With r2SCAN+U, we obtain for Mn6AuAs7O24 in P21/m a net magnetic moment μ of 0.00 μB/atom. Calculations on Ge4 V5 in P212121, No. 19 with r²SCAN yield a net magnetic moment μ of 0.00 μB/atom. As measured, Mn3 O6 W1 (R-3) has a volume of 11.96 Å³/atom (diffraction). Calculations on Mn3 O6 W1 in R-3, No. 148 with HSE yield a volume per atom of 11.9 Å^3/atom. Calculations on the Cu5 In1 Sc12 (112) surface in Immm, No. 71 with r²SCAN yield a γ_surf of 1.45 J m⁻². Calculations on the (100) surface of Co3O2F4 in P21/c with HSE06, as a correction to r2SCAN+rVV10 yield an ionization energy (HSE06) of 7.63 eV and a depth of the HSE06 conduction band edge below the vacuum level at the most stable surface of 5.37 eV. With the study of adsorption in HSE06 (starting from r2SCAN+rVV10's structures), we obtain for the Cd1 Ge1 Li2 S4 (010) surface in Pmn21, No. 31 a ΔE_H* (HSE06) of 1.35 eV. Calculations on cubic strontium tin oxide in Pm-3m, No. 221 with r2SCAN+rVV10 yield a net magnetic moment μ of 0.00 μB/atom. Calculations on the Al1 Cs1 Te2 (110) surface in I4/mcm, No. 140 with r2SCAN+rVV10 yield a γ_surf of 0.24 J m⁻². Calculations on Cr1 O48 W11 Zn12 in C2, No. 5 (spin-restricted) with r2SCANh yield a density of 7.73 g cm⁻³. Calculations on Pb4Hf3TiO12 in Pm with r²SCAN yield a shear modulus G of 62 GPa and a Young modulus of 161 GPa. Calculations on the (11-21) surface of YIr3Ga2 in P6/mmm with r²SCAN yield a γ_surf of 1.66 J m⁻². With HSE, we obtain for CsTa(PO4)2 in C2/m a net magnetic moment μ of 0.00 μB/atom.